Calculated properties

Formula, Symmetry, System, Functional, Remark, Result, experimental value
CuNb2Sb3, P-4m2, -, r2SCAN+SOC, -, density of states within about 0.2 eV of the Fermi energy 0.541 states/eV per atom, -
AlIn2P2As, "Cm, no. 8", -, MS0, doubtful: it includes the strain energy of another functional's geometry, enthalpy of formation -0.41 eV atom⁻¹, -
ZrTe2, "R-3m, no. 166", -, r2SCAN+D3(BJ), -, calculated VBM–CBM gap 0.00 eV, -
ordered BiGaTe1.5S1.5, "Pm, no. 6", on the lattice of Bi2In2Te3S3, HSE06+D3, -, calculated smallest direct gap 0.853 eV, -
RuB, "P-6m2, no. 187", "+1.6% uniaxial strain along [11-20], other dimensions held", DFT (PBEsol), -, calculated VBM–CBM gap 0.00 eV, -
brownmillerite In2Sr2O5, -, +0.8% biaxial strain in the (100) plane, DFT (r2SCAN), -, cell parameter a 15.76 angstrom; unit-cell parameter b 6.128 angstrom; lattice parameter c 5.893 angstrom; theoretical density 5.658 g cm⁻³; average nearest-neighbor distance 2.175 angstrom; shortest In–X distance (X in the first shell) 2.031 angstrom, "In2Sr2O5 (Ima2): a = 15.84, b = 6.049, c = 5.81 Å (diffraction, on the paper's own axes)"
CuS, "F-43m, no. 216", -, WC, -, density of states within about 0.2 eV of the Fermi energy 0.814 states/eV per atom; Fermi velocity averaged over the Fermi surface 4.983 10⁵ m/s, -
ordered TiTa0.5Nb0.5NiSi5, "I4/mmm, no. 139", -, DFT (PBEsol), -, theoretical density 5.787 g cm⁻³; average nearest-neighbor distance 2.385 angstrom; cell parameter a 5.281 angstrom; lattice parameter c 15.80 angstrom; average of the 12 shortest interatomic distances from the Si site 2.718 angstrom, -
PaAsSe, P4/nmm, -, DFT (PBEsol), -, θD from elastic constants 276.4 K, -
ThCuPO, P4/nmm, "+2% biaxial strain in the (110) plane, other dimensions held", DFT (r2SCAN), -, density of states within about 0.2 eV of the Fermi energy 0.034 states/eV per atom; energy difference ΔE with respect to the unstrained lattice 11.55 meV/atom; half-trace of the in-plane stress tensor (compression negative) 5.882 GPa, -
In3B3N4Sb2, "Amm2, no. 38", -, r2SCAN+D3(BJ), -, V/N 18.5 Å³ per atom, -
Ga3Sr4Ge, "Pmm2, no. 25", -, DFT (r2SCAN), -, V/N 30.6 Å³ per atom, -
NiCo2W, "I-4m2, no. 119", -, EAM (force field), -, V/N 12.1 Å³ per atom, -
Al4Cu3La2Ge, "P-4m2, no. 115", -, PET-OMat-S (machine-learned potential), without LO-TO splitting, highest optical phonon frequency at Γ 297 cm⁻¹, -
FeCdRbCsH6, "P3m1, no. 156", -, hybrid DFT (HSE06), -, calculated VBM–CBM gap 3.43 eV, -
TlMoOCl4, "C2, no. 5", -, DFT (r2SCAN), -, magnetization M 0.14 μB/atom, -
GaMnGe, "P4/nmm, no. 129", "+3.6% biaxial strain in the (001) plane, other dimensions held", LDA+SOC, -, density of states within about 0.2 eV of the Fermi energy 0.833 states/eV per atom; maximum site-projected spin moment 1.673 μ_B; largest magnitude of the atomic orbital moment μL 0.026 μ_B, "unstrained GaMnGe (Cu2Sb type, P4/nmm): ordered moment 1.66 μB (for Mn, M(I) site)"
MnHg3Se4, P-43m, +1% biaxial strain in the (111) plane, hybrid DFT (HSE06), -, maximum site-projected spin moment 4.448 μ_B, -
NiPtCo5Fe7, "P4mm, no. 99", at 20 GPa, EAM (force field), -, V/N 10.5 Å³ per atom, -
LiZnBN2, I-4m2, -, DFT (r2SCAN), -, θD from elastic constants 444.1 K, -
InZn2Ni, "P63/mmc, no. 194", -, OFR2, -, V/N 15.3 Å³ per atom, -
GdSb2, "P4/nmm, no. 129", -, PET-OMat-S (machine-learned potential), -, maximum zone-centre vibrational frequency of the computational cell 128.6 cm⁻¹, -
ordered Hg0.4Cd0.6S0.8Te0.2, "R3m, no. 160", +0.75% biaxial strain in the (10-10) plane, DFT (r2SCAN), -, strain perpendicular to the (10-10) plane -0.914 %, -
ordered W0.25Mo0.75, "P2/m, no. 10", -0.75% uniaxial strain along [001], DFT (r2SCAN), -, density of states within about 0.2 eV of the Fermi energy 0.528 states/eV per atom; Fermi velocity averaged over the Fermi surface 7.579 10⁵ m/s; energy difference ΔE with respect to the unstrained lattice 1.053 meV/atom; tension-positive uniaxial stress -2.733 GPa, -